Simulation summary

- Pb$_2$TeO$_5$ (space group P$\bar{1}$, triclinic), neutral tellurium on the lead site (site 2 of 2), simulation box of 32 atoms: HSE06 mean outward shift of the defect site's first shell of neighbours -0.124 Å, largest shift of a host atom 1.033 Å
- SnMn$_3$ (space group P6$_3$/mmc, hexagonal), substitutional lutetium on the manganese site, substituted fraction x = 1/18: LDA density of states within about 0.4 eV of the Fermi level 1.328 states/eV per atom, spin polarisation near the Fermi level 30.53 %, net spin moment of the cell 26.51 μB, largest spin moment on one atom 1.852 μB
- BiAlSr$_2$O$_6$ (space group I4/m, tetragonal), (100) surface, film thickness 8.3 Å: EV93 ionization energy 5.1 eV
- lead(IV) sulfide, (010) thin film, ≈10-Å-thick layer: N12-SX electron affinity 2.9 eV
- Zn$_5$MgS$_5$Se (space group P3m1, trigonal), neutral vacant selenium site, 48-atom supercell, referenced to the pure elements: LDA (remark: doubtful: it includes the strain energy of another functional's geometry) formation energy 4.0 eV
- Be$_2$MgN$_2$ (space group P$\bar{3}$m1, trigonal), (10$\bar{1}$1) surface, film thickness 6.8 Å: PBEsol+D3 ionization energy 4.3 eV
- AlCuPtMn, (110) thin film, about 11 Å thick, with cadmium in place of the outermost aluminum: HISS density of states within about 0.2 eV of the Fermi level 0.285 states/eV per atom, spin polarisation near the Fermi level -13.04 %, largest spin moment on one atom 4.455 μB
- Zn$_7$Ta (space group Fm$\bar{3}$m, cubic): PBEsol density of states within about 0.4 eV of the Fermi level 0.334 states/eV per atom
- GeSi$_{11}$C$_2$ (space group Cm, monoclinic), neutral vacant carbon site (site 1 of 2), simulation box of 28 atoms: PBEsol (remark: doubtful: a label or description may not fit the structure that was computed) density of states within about 0.4 eV of the Fermi level 0.167 states/eV per atom
- HgSr$_2$AsSb (space group Cmc2$_1$, orthorhombic), (100) surface, film thickness 6.9 Å: HSE06 calculated band gap 1.4 eV
- Ru$_2$B$_3$ (space group P6$_3$/mmc, hexagonal), substitutional niobium on the ruthenium site, substituted fraction x = 1/16: LDA density of states within about 0.4 eV of the Fermi level 0.240 states/eV per atom
- TiNi3Zn2 (space group P-3m1), Mg substituting for Zn (site 1 of 3), 1 in 12: PBEsol density of states within about 0.4 eV of the Fermi level 0.690 states/eV per atom
- NiVGe (space group P2$_1$/m, monoclinic), (110) surface, film thickness 11.3 Å: LDA (remark: doubtful: it includes the strain energy of another functional's geometry) surface energy 2.5 J/m2
- SrCF (space group C2/m, monoclinic), substitutional boron on the carbon site, substituted fraction x = 1/8: mBJ net spin moment of the cell 1 μB, largest spin moment on one atom 0.758 μB
- Hf$_4$CN (space group Cmmm, orthorhombic), substitutional tantalum on the hafnium site (next to 2 C and 1 N), substituted fraction x = 1/16: r2SCAN substitution energy 0.3 eV
- Ga$_3$Pt$_2$Sc$_3$ (space group P$\bar{6}$2m, hexagonal), (10$\bar{1}$0) surface, film thickness 18.3 Å: r2SCAN mean distance to the nearest neighbour 2.716 Å, distance between the film's outermost nuclei 16.60 Å, shortest distance between two atoms 2.665 Å
- Cu$_5$Pt$_7$ (space group C2, monoclinic), substitutional gold on the platinum site (site 3 of 5), substituted fraction x = 1/21: r2SCAN substitution energy 0.3 eV
- Cr$_4$WSc (space group F$\bar{4}$3m, cubic), neutral scandium on the chromium site, 24-atom supercell, referenced to the pure elements: PET-OMat-S (machine-learned potential) formation energy 2.0 eV
- ZrZn$_2$F$_8$ (space group C2/m, monoclinic): optB86b-vdW (remark: doubtful: it includes the strain energy of another functional's geometry) formation energy -3.0 eV/atom
- K$_4$RbF$_5$, (110) thin film, ~11 Å slab cut parallel to {321} of the cubic parent structure, with Cs occupying the outermost K sites: HSE06 ionization energy 6.5 eV
- FeCuCa$_2$O$_3$Se (space group P4/nmm, tetragonal): MACE-MPA-0 (machine-learned potential) lowest optical phonon at the zone centre (negative if imaginary) -79.68 cm⁻¹
- Al$_3$Ni$_3$PtCo (space group P4mm, tetragonal), (110) surface, film thickness 6.0 Å: PET-OMat-S (machine-learned potential) surface energy 1.8 J/m2
- ZnNi$_2$Mn (space group I4/mmm, tetragonal): PBEsol bulk modulus 174 GPa
- Ga$_5$NiIr$_6$ (space group Immm, orthorhombic): r2SCAN (remark: doubtful) volume 14 Å³/atom
- In$_3$Co$_2$Zr$_3$ (space group P31m, trigonal), neutral indium interstitial, 24-atom supercell, referenced to the pure elements: r2SCAN formation energy 2.8 eV
- yttrium(III) selenide (space group C2/m, monoclinic), neutral vacant yttrium site (site 1 of 3), simulation box of 30 atoms: TM calculated widest gap near the Fermi level 1.538 eV, calculated gap between filled and empty levels 0.000 eV
- aluminum selenide (space group Cm, monoclinic): PBEsol (remark: doubtful: it relaxed to a cell whose proportions differ from the given one's by over 8%) volume 25 Å³/atom; vs measured: Al2Se3 (Cc): volume = 24.63 Å³/atom (diffraction)
- InPdPtLa (space group P$\bar{6}$m2, hexagonal), (11$\bar{2}$0) surface, film thickness 11.5 Å: r2SCAN+SOC (remark: doubtful) density of states within about 0.2 eV of the Fermi level 0.483 states/eV per atom
- Zn$_4$Ni$_4$Co$_4$ZrHf$_3$ (space group P$\bar{4}$3m, cubic): MS-B86bl density of states within about 0.4 eV of the Fermi level 0.694 states/eV per atom
- cotunnite hafnium oxide (space group Pnma, orthorhombic), substitutional silver on the hafnium site, 12.5% Ag substitution: DD-PBE0 calculated widest gap near the Fermi level 3.584 eV, calculated gap between filled and empty levels 1.498 eV, net spin moment of the cell 1 μB, largest spin moment on one atom 0.264 μB; vs measured: undoped HfO2 (phase not stated): band gap = 5.5 eV (approximate)
- Rh$_3$Ti$_2$, (001) thin film, ≈8-Å-thick layer: MS0 work function 4.3 eV
- Al$_4$CuPt (space group C2/m, monoclinic): r2SCAN+D3(BJ)-ATM density of states within about 0.4 eV of the Fermi level 0.326 states/eV per atom